Computed values

matlockite-type BaFCl (P4/nmm), +1.2% shear strain between [001] and [110]
functional: r2SCAN+D4
lowest Γ-point phonon frequency excluding acoustic modes (imaginary reported as negative): 82.40 cm^-1
⟨ε∞⟩: 2.828
long-wavelength refractive index n∞ averaged over polarisation directions: 1.682
experimental value: unstrained BaFCl (tetragonal, P4/nmm): refractive index = 1.64 (at 589 nm)

cadmium dolomite (Cd₀.₅Mg₀.₅CO₃)
functional: DFT-LDA
mean atomic volume: 10 Å3/atom
experimental value: volume = 10.30 Å³/atom (diffraction)

Pd3In (Pm-3m)
functional: OFR2
density of states within about 0.2 eV of the Fermi energy: 0.806 states/eV per atom
mean carrier speed at the Fermi energy: 3.561 10⁵ m/s

Ta2Mo (P-3m1)
functional: DFT (PBEsol)
ΔEf: -0.1 eV/atom